- cubic molybdenum hexafluoride (space group Im-3m, No. 229): HSE06 hybrid DFT calculated band-gap energy 5.98 eV
- zirconium ditelluride (space group P-3m1, No. 164): HSEsol calculated band-gap energy 0.00 eV
- Li2SbNbO6 (space group R-3, No. 148), uniaxially strained by +1.5% along [0001], zero transverse strain: GLLB-SC calculated band-gap energy 5.06 eV
- BaSrSnTiO6 (space group Pmm2, No. 25): PW91 calculated band-gap energy 2.66 eV
- HgBe2SeTe2 (space group I-4m2, No. 119): HSE03 calculated band-gap energy 1.23 eV
- thallium(I) iodide, isolated sheet, biaxial strain ε∥ = +1.5%: r2SCAN meta-GGA calculated band-gap energy 3.26 eV
- berndtite (tin disulfide) (space group P-3m1, No. 164), under biaxial strain of -1.6% in the (0001) plane: B3LYP calculated band-gap energy 2.63 eV [expt.: unstrained SnS2 (P-3m1): band gap = 2.28 eV (single crystal, XPS and inverse photoemission)]
- GaAl2N3 (space group P-3m1, No. 164), ε_biax = +3.6% in the (10-10) plane, all other strains zero: GW (G₀W₀@PBEsol) calculated band-gap energy 3.34 eV [expt.: GaAl2N3 (alloy, P63mc): band gap = 4.87 eV (film, optical transmittance and reflectance)]
- W3MoC4 (space group Amm2, No. 38), +0.75% axial strain in the [100] direction: LAK calculated band-gap energy 0.00 eV
- WMoO4 (space group P-6m2, No. 187), under biaxial strain of -3% in the (0001) plane: DFT (PBEsol) calculated band-gap energy 1.17 eV
- Zr2GeSiO8 (space group I-4, No. 82): DFT (PBEsol) calculated band-gap energy 3.93 eV
- SiGe (space group P3m1, No. 156), ε_biax = +1.5% in the (0001) plane, all other strains zero: DFT (PBEsol) calculated band-gap energy 0.48 eV [expt.: Si0.5Ge0.5 (alloy, amorphous): optical gap = 1.45 eV (film, hydrogenated a-Si,Ge:H, about 50 at.% Ge, glow discharge, Tauc plot)]
- B2 rubidium chloride, ε_biax = +3% in the (111) plane, all other strains zero: DFT (PBE) calculated band-gap energy 4.52 eV [expt.: unstrained RbCl (Fm-3m): band gap = 8.3 eV]
- In5PAs4 (space group I-4m2, No. 119), under biaxial strain of +4.5% in the (001) plane: DFT (PBE) calculated band-gap energy 0.00 eV
- CeYCo4Si4 (space group C2/m, No. 12), under biaxial strain of +2% in the (001) plane: rVV10 calculated band-gap energy 0.00 eV
- InAlSb2 (space group R3m, No. 160), -3% axial strain in the [0001] direction: r2SCAN meta-GGA calculated band-gap energy 0.78 eV
- B4NP3 (space group R3m): HSE03 calculated band-gap energy 1.51 eV
- CoPtNi2Si4 (space group Pm, No. 6), uniaxially strained by +1.6% along [100], zero transverse strain: DFT (PBE) calculated band-gap energy 0.00 eV
- CsSnI2Br perovskite (space group P4/mmm, No. 123), -2% axial strain in the [100] direction: MS2 calculated band-gap energy 0.00 eV [expt.: unstrained CsSnI2Br (phase not stated): optical gap = 1.37 eV (Tauc plot)]
- lisitsynite (KBSi2O6), at 3 gigapascals: r2SCAN meta-GGA calculated band-gap energy 6.42 eV
- LaLuO3 (space group P3m1), +1% uniaxial strain along [0001]: DFT-LDA calculated band-gap energy 4.00 eV [expt.: LaLuO3 (Pnma): optical gap = 5.6 eV (at an unstated temperature, on a single crystal)]
- B1 yttrium nitride: PBE0 calculated band-gap energy 1.83 eV [expt.: band gap = 1.5 eV]
- GeZr3O8 (space group Pmmm, No. 47): DFT (PBEsol) calculated band-gap energy 1.13 eV
- ScSbSe2Te, isolated sheet, biaxial strain ε∥ = +1%: DFT (PBE) calculated band-gap energy 0.70 eV